DFT results

hybrid DFT (HSE06) predicts that InAlSe₂ (001) [C2/c] (22.1 Å slab) has an electron affinity of 3.87 eV. TM gives Ba₃Sn₈Bi [P3m1] (remark: doubtful: it includes the strain energy of another functional's geometry) an energy of formation of -0.51 eV/atom. DFT (r2SCAN) gives Te substituting for As (next to 3 Al and 1 In) in In4Al3As7 [Imm2] (1 in 14) a lattice constant a of 4.227 Å, a lattice constant b of 29.82 Å, a lattice constant c of 5.925 Å, a mean distance from the doped site to its 4 nearest neighbours of 2.785 Å and a change in volume per atom of 2.847 %. DFT (r2SCAN) predicts that a (100) film of HgZnSe₂ (~11 Å thick ({10-10} of the parent hexagonal lattice), outermost Se replaced by S) has an electron affinity of 4.58 eV. DFT (r2SCAN) predicts that a neutral vacant Cr site in MoCrC [P3m1] (supercell size: 27 atoms) has a mean outward shift of the defect site's first shell of neighbours of -0.017 Å and a largest shift of a host atom of 0.048 Å. hybrid DFT (HSE06) gives Ti₂Pd₂Sn (0001) [R3̄m] (14.2 Å slab) a computed band gap of 0.00 eV. DFT (r2SCAN) gives Sc₂PdAg (110) [Fm3̄m] (4.7 Å slab) a density of states within about 0.2 eV of the Fermi level of 0.920 states/eV per atom. LAK gives LaBS₃ (100) [P2₁/m] (20.1 Å slab) a computed smallest direct gap of 2.106 eV. In the lab, bulk LaBS3 (Pna21) shows a band gap of 2.9 eV (powder, diffuse reflectance). mBEEF gives TiCoSi [P4/nmm] a density of states within about 0.4 eV of the Fermi level of 0.615 states/eV per atom. r2SCAN+SOC predicts that Si substituting for Al in Heusler ScPd2Al [Fm-3m] (1 in 8) has a density of states within about 0.4 eV of the Fermi level of 0.466 states/eV per atom. DFT (PBEsol) predicts that FeCo₄Ni₃ (112̄0) [R3m] (4.9 Å slab) has a density of states within about 0.2 eV of the Fermi level of 1.226 states/eV per atom, a spin polarisation near the Fermi level of -72.59 % and a largest spin moment on one atom of 2.958 μB. DFT (r2SCAN) predicts that Mg₂C₃ (100) [C2/m] (4.7 Å slab) has an electron affinity of 2.60 eV. DFT (PBEsol) predicts that Y₂Pt₆Si [R3̄m] has a volume of 17.3 Å³/atom. hybrid DFT (HSE06) gives Sc₄Au₂HgAl [C2/m] a computed band gap of 0.00 eV. DFT (r2SCAN) gives the (110) surface of Ti6C3N2 [C2/m] (8.7 Å film) a surface energy of 2.92 J/m2. MACE-MPA-0 (machine-learned potential) gives Ti₅Ru₆As [Immm] a lowest optical phonon at the zone centre (negative if imaginary) of 128.0 cm⁻¹. r2SCAN+SOC predicts that Pb substituting for Ge (next to 6 Pd and 3 Ti) in TiPdGe [P-62m] (11.1% Pb) (remark: doubtful: the average over energy may be far from the value at the Fermi level itself, and can even change the other way) has a density of states within about 0.4 eV of the Fermi level of 0.582 states/eV per atom. vdW-DF-cx gives a neutral Si-on-Ge antisite (site 12 of 13) in Sn2Ge13Si [P3m1] (48-atom cell, from the pure elements) (remark: doubtful: it includes the strain energy of another functional's geometry) a defect formation energy of 0.06 eV. DFT (r2SCAN) predicts that AgAuIn₂Te₈ [P1̄] has a bulk modulus of 30 GPa. HSE06+D3 gives SbAs₃Se₆ [Pmc2₁] a mean distance from As to its 3 nearest neighbours of 2.497 Å. rMS-RPBEl gives Nb₅W₃ [Cmmm] a density of states within about 0.4 eV of the Fermi level of 0.906 states/eV per atom. MACE-MPA-0 (machine-learned potential) predicts that MnCoPt₆Pd₂Ni₂ [Pm] has an elastic Debye temperature of 302.3 K. BEEF-vdW predicts that a S dopant on a Se site in La₅GaSe₄ [I4/m] (1 out of 12) has a density of states within about 0.4 eV of the Fermi level of 0.591 states/eV per atom. DFT (PBEsol) gives Sr₅N₂Se₂ [C2/m] a mean electron mass of 0.24 m_e.